Simulation summary

* Tc6RuRh (P-6m2): DFT-r2SCAN calculated band gap 0.00 eV
* Na2TeI2Cl4 (Pnnm): DFT-HSE06 calculated band gap 2.09 eV
* TlBiF6 (R-3): DFT-HSE06 calculated band gap 2.87 eV
* Li7B2 (Cmmm): DFT-r2SCAN calculated band gap 0.00 eV
* YReC (P42/mmc): r2SCAN+rVV10 calculated band gap 0.00 eV
* La3LuSb2 (P-4m2): DFT-r2SCAN calculated band gap 0.00 eV
* CaAlTcO6 (F-43m): DFT-HSE06 calculated band gap 1.55 eV
* TlPbSF (R3m): r2SCAN+rVV10 calculated band gap 0.79 eV
* Ca3AsBr3 (Pm-3m): DD-RSH-CAM with spin-orbit coupling calculated band gap 3.19 eV
* Sr2SnSeS3 (Ama2): DD-RSH-CAM with spin-orbit coupling calculated band gap 4.08 eV
* NdCdOBr3 (P-3m1): DFT-r2SCAN (remark: 4f levels left out) calculated band gap 3.62 eV
* BaS2 (C2/c): DFT-HSE06 calculated band gap 2.72 eV; vs experiment: BaS2 (C2/c): band gap 2.72 eV (nanostructure, diffuse reflectance)
* layered perovskite K2MgF4: DFT-HSE06 calculated band gap 8.83 eV
* Tl2SbF5 (P4mm): DFT-HSE06 calculated band gap 4.63 eV
* Hg2SbF7 (P2/m): DFT-HSE06 calculated band gap 2.72 eV
* rock salt BaS: DD-r2SCANH with spin-orbit coupling calculated band gap 3.83 eV; vs experiment: band gap 3.8 eV (rock salt)